First-principles data

CdHgZn6Te8 (space group Cm), -1.5% uniaxial strain along [010] by r2SCAN meta-GGA => volume 30.0 Å³/atom
Bi₄Ag₂Ba₃ (space group C2/m) by DFT (PBEsol) => volume 34.1 Å³/atom
C6FI2N3O6 (space group C2), at 2 GPa by rVV10 => volume 14.2 Å³/atom
InRu₄Zr₅ (space group P4/mmm), +1.2% uniaxial strain parallel to [100] by r2SCAN meta-GGA => volume 18.4 Å³/atom
Pt₅Co₃ (space group P4/mmm) by MACE-MPA-0 (machine-learned potential) => volume 14.1 Å³/atom
BaYPdNiO5 (space group P4mm), at 2.5 GPa by MACE-MPA-0 (machine-learned potential) => volume 13.3 Å³/atom
PdNO2F6 (space group Cmmm) by rev-vdW-DF2 => volume 12.6 Å³/atom
NbMo3CN3 (space group P3m1) by OFR2 => volume 10.3 Å³/atom
C₆H₁₈F₂N₂Pd (space group C2/m) by r2SCAN+rVV10+SOC => volume 7.5 Å³/atom
Ga₂Hf₃ (space group P4/mbm), under biaxial strain of +1% in the (001) plane by DFT (PBEsol) => volume 18.7 Å³/atom
TbMnSb2 (space group P4/nmm), -1.2% biaxial strain in the (001) plane by r2SCAN meta-GGA => volume 24.2 Å³/atom
Na2LaSbTe3S (space group Pm) by r2SCAN meta-GGA => volume 31.5 Å³/atom
Ni2Si (space group Pnma) by HSE06 hybrid DFT => volume 10.7 Å³/atom [observed: volume 10.92 Å³/atom (diffraction)]
Ir₅WTi₃Ta₃ (space group Cmm2), at a pressure of 10 GPa by PET-OMat-S (machine-learned potential) => volume 15.2 Å³/atom
Ba6InBiSb (space group P-6) by r2SCAN meta-GGA => volume 44.6 Å³/atom
PbSiO₃ (space group Amm2) by DFT (PBEsol) => volume 12.5 Å³/atom [observed: PbSiO3 (P2/c): volume 14.79 Å³/atom (diffraction)]
FeCeSi₂ (space group Cmcm) by DFT-LDA => volume 16.0 Å³/atom
Al₂CuNi (space group P4/mmm) by r2SCAN meta-GGA => volume 12.3 Å³/atom
TaSe₂ (space group Fmm2), under biaxial strain of -1% in the (010) plane by r2SCAN+D3(BJ) => volume 22.0 Å³/atom [observed: unstrained TaSe2 (P63/mmc): volume 21.58 Å³/atom (diffraction)]
CdCu₂GeS₂Te₂ (space group Fmm2), +1.5% uniaxial strain parallel to [001] by PET-MAD-S 1.6+D3(BJ) (machine-learned potential) => volume 23.6 Å³/atom
Al₃Zn₇ (space group C2/m) by r2SCAN meta-GGA => volume 15.0 Å³/atom
LiCu₂Au (space group I4̄m2) by WC => volume 13.0 Å³/atom
GeSiC (space group Ima2), at a pressure of 6 GPa by r2SCAN meta-GGA => volume 13.0 Å³/atom
Kr (space group Fm-3m) by PBEsol+D3(BJ) => volume 45.6 Å³/atom